DFT results

crystal, space group, case, functional, remark, volume [Å³ per atom], expt.
2H-niobium diselenide, "P63/mmc, no. 194", +0.5% biaxial strain parallel to (0001), PBE+D3(BJ), -, 20.8, unstrained NbSe2 (P63/mmc): volume 21.44 Å³/atom (diffraction)
cubic Zn3Cr4O6F6, "I-43m, no. 217", -, PBE+U, -, 14.6, -
trigonal BaSr2Ti3O9, "P-3m1, no. 164", +1% biaxial strain parallel to (0001), MACE-MPA-0 (machine-learned potential), -, 12.7, -
rhombohedral ordered WSe0.25S1.75, "R3m, no. 160", +1% biaxial strain parallel to (0001), SevenNet-l3i5+D3(BJ) (machine-learned potential), -, 17.8, -
rhombohedral Nd2Li3Ag, "R-3m, no. 166", uniaxially strained by +1% along [0001], PET-OMat-S (machine-learned potential), -, 23.3, -
rhombohedral GeSe, R3m, -, DFT (LDA), -, 21.2, GeSe (Pnma): volume 22.91 Å³/atom (diffraction)
wurtzite indium antimonide, "P63mc, no. 186", -, DFT-PBE, -, 36.5, InSb (F-43m): volume 34.12 Å³/atom (diffraction)
trigonal YLuO3, "P3m1, no. 156", +1.2% biaxial strain parallel to (0001), DFT-PBE, -, 13.4, -
tetragonal lithium nickel oxide, "P-4m2, no. 115", -, PET-OMat-S (machine-learned potential), -, 10.4, -
monoclinic Bi4AsO4Br, "C2/m, no. 12", -2% biaxial strain parallel to (001), DFT-PBE, -, 19.6, -
HfIr2NiSi4, Pm, +1.6% biaxial strain in the (010) plane, DFT-PBE, -, 15.0, -
rhombohedral MgCdSn2O6, "R3, no. 146", uniaxially strained by +2% along [1-100], MACE-MPA-0 (machine-learned potential), -, 12.6, -
Sn3C2Ge, Cm, -, DFT-PBEsol, -, 19.4, -
InBPAs, R3m, -, MACE-MPA-0 (machine-learned potential), -, 20.2, -
WS2, P63/mmc, +2% biaxial strain in the (0001) plane, PBE+D3(BJ), -, 18.0, unstrained WS2 (P63/mmc): volume 17.68 Å³/atom (diffraction)
alpha-quartz SiO2, P3221, -, DFT-PBEsol, -, 12.0, volume 12.58 Å³/atom (diffraction)
tetragonal ordered Sn0.5Ge0.5O2, "I41md, no. 109", +3% biaxial strain parallel to (001), rigid-ion Morse (force field), -, 11.2, -
monoclinic PtCu5, "C2/m, no. 12", uniaxially strained by -0.5% along [001], DFT-PBEsol, -, 12.1, -
orthorhombic Nd5Mn14B10, "Fmmm, no. 69", -, DFT-PBE, -, 12.5, -
rock-salt scandium nitride, "Fm-3m, no. 225", uniaxially strained by +3% along [001], RPBE, -, 11.9, unstrained ScN (Fm-3m): volume 10.94 Å³/atom (diffraction)
tetragonal GaSbP2, "P-4m2, no. 115", pressurized to 1.5 GPa, DFT-PBE, -, 24.7, -
RbAgO, I4/mmm, started as I4/mmm, DFT-PBE, -, 25.9, volume 23.74 Å³/atom (diffraction)
cubic ordered GaAs0.75P0.25, "P-43m, no. 215", -, GFN1-xTB (tight binding), -, 23.6, -
lonsdaleite-type tin, -, -, DFT-PBEsol, -, 34.9, Sn (I41/amd): volume 27.05 Å³/atom (diffraction)
cubic manganese mononitride, "Fm-3m, no. 225", -, AM05, -, 8.3, -
FeSi-type RuSi, P213, -, DFT-PBE, -, 13.3, -
trigonal TiTa, "P3m1, no. 156", -, PET-MAD-S 1.6 (machine-learned potential), -, 18.0, -
rhombohedral Zn2SnGeO6, "R3, no. 146", -3% biaxial strain parallel to (10-10), rigid-ion Morse (force field), -, 9.8, -
tetragonal yttrium niobate, "P-4m2, no. 115", -, DFT-PBEsol, -, 11.3, YNbO4 (C2/c): volume 12.22 Å³/atom (diffraction)
NaCrN2, I-42d, -0.8% biaxial strain in the (001) plane, DFT-PBE, -, 13.4, -
GeTe, Pnma, -, DFT (LDA), doubtful, 24.9, GeTe (Fm-3m): volume 27.27 Å³/atom (diffraction)
La2FeCoSi2, P-4m2, -0.75% biaxial strain in the (001) plane, DFT-PBEsol, -, 19.0, -